With DFT (PBE), we obtain for HfZrO4 in P21 (remark: doubtful: it includes the strain energy of another functional's geometry) a ΔEf of -3.5 eV per atom. Calculations on MgZnHf2O6 in R3 with DFT (PBE) yield a ΔEf of -2.9 eV per atom. With HSE06@PBE, we obtain for a sheet of β-InSe in P63/mmc (1 layer) a calculated minimum direct band gap of 2.362 eV. Experimentally, bulk InSe (P63/mmc) has a band gap of 1.27 eV (300 K, optical absorption). Calculations on the (110) surface of LiAg2Ga in Fm-3m (8.8 Å film) with DFT (PBE) (remark: doubtful) yield a near-Fermi-level density of states (DOS, window half-width ≈ 0.2 eV) of 0.249 states/eV per atom. With DFT (PBE), we obtain for CdAlGaS4 in C2 an effective mass of electrons of 0.24 m_0. With DFT (PBEsol), we obtain for Ga_Ge in monoclinic Ti₂GeSi₃ in C2, #5 (substitution level 1/6) a near-Fermi-level density of states (DOS, window half-width ≈ 0.4 eV) of 0.379 states/eV per atom. With r2SCAN meta-GGA, we obtain for neutral v_Sn (site 1 of 2) in trigonal TiSn₂S₃Se₃ in P3m1, #156 (36-site supercell, all Δμ = 0 relative to the elemental phases) (remark: doubtful: it includes the strain energy of another functional's geometry) a formation energy E_f of 3.2 eV. Calculations on SnGe in F-43m with DFT (PBEsol) yield a calculated electronic band gap of 0.0 eV. With DFT (PBEsol), we obtain for the (1 0 0) face of orthorhombic NbWMoSi₆ in Fmm2, #42 (6.8-Å-thick slab) a work function φ of 4.2 eV. Calculations on the (112̄0) face of trigonal In₂AlSb₃ in P3m1, #156 (9.1-Å-thick slab) with DFT (PBEsol) yield a mean nearest-neighbour (NN) spacing of 2.738 angstrom, a film thickness t from the outermost nuclear positions of 7.619 angstrom and a shortest interatomic distance of 2.656 angstrom. Calculations on the (0 1 0) face of orthorhombic AlNbO₄ in Pnc2, #30 (4.6-Å-thick slab) with DFT (PBEsol) yield an ionization energy of 8.8 eV. Calculations on HfSnTe2S2 in P2/m with HSE06 hybrid DFT yield a calculated electronic band gap of 0.0 eV. With RPBE, we obtain for FeNiB2 in Pmn21 (remark: doubtful) a near-Fermi-level density of states (DOS, window half-width ≈ 0.2 eV) of 0.289 states/eV per atom. With HSE06@PBE, we obtain for a sheet of 2H-WS2 in P63/mmc (5 layers) a conduction band minimum below the vacuum level of 3.7 eV. Experiment gives WS2 (R3m) an electron affinity of 3.62 eV (film, 1 layer, inverse photoemission with UPS). Calculations on orthorhombic AlTaO₄ in Cmc2₁, #36 with DFT (PBEsol) yield a cell volume per atom of 12 A^3/atom. In the lab, AlTaO4 (C2/m) shows a volume of 11.73 Å³/atom (diffraction). With r2SCAN meta-GGA, we obtain for the (1 0 0) face of tetragonal HfO₂ (3.6-Å-thick slab) a mean nearest-neighbour (NN) spacing of 1.977 angstrom, a film thickness t from the outermost nuclear positions of 1.870 angstrom and a shortest interatomic distance of 1.977 angstrom. With PBE+D3(BJ), we obtain for a two-dimensional (2D) nanosheet of trigonal In₂SeS in P3m1, #156 (thickness of 4 layers) (remark: doubtful) an ionization energy of 5.5 eV. Calculations on neutral Se_Te in rhombohedral GeSb₂Se₂Te₂ in R3̄m, #166 (28-site supercell, all Δμ = 0 relative to the elemental phases) with SevenNet-l3i5 (machine-learned potential) yield a formation energy E_f of -0.1 eV. With DFT (PBEsol), we obtain for the (112̄0) face of rhombohedral TiHfCN in R3m, #160 (6.3-Å-thick slab) a mean nearest-neighbour (NN) spacing of 2.029 angstrom, a film thickness t from the outermost nuclear positions of 4.698 angstrom and a shortest interatomic distance of 1.970 angstrom. With optB88-vdW, we obtain for orthorhombic ZrO₂ in Pca2₁, #29 a calculated electronic band gap of 3.8 eV. In experiments on ZrO2 (phase not stated), the band gap is 5.8 eV (gate oxide). Calculations on WMoS2Te2 in Cm with r2SCAN+rVV10 yield an effective mass of electrons of 0.54 m_0. With MACE-MPA-0 (machine-learned potential), we obtain for the (1 0 0) face of rutile-type SiO₂ (8.5-Å-thick slab) an E_surf of 1.0 J m-2. Experiment gives SiO2 (amorphous) a mean surface energy of 0.259 J/m² (296 K, surface in air, HF solution calorimetry). Calculations on the (0 1 0) face of monoclinic GeSi₂N₄ in P2₁/m, #11 (4.5-Å-thick slab) with DFT (PBE) yield a mean nearest-neighbour (NN) spacing of 1.707 angstrom, a film thickness t from the outermost nuclear positions of 3.667 angstrom and a shortest interatomic distance of 1.619 angstrom. With r2SCAN meta-GGA, we obtain for the (1 0 1) face of tetragonal LaCo₂Ge₂ in I4/mmm, #139 (3.8-Å-thick slab) a near-Fermi-level density of states (DOS, window half-width ≈ 0.2 eV) of 0.418 states/eV per atom.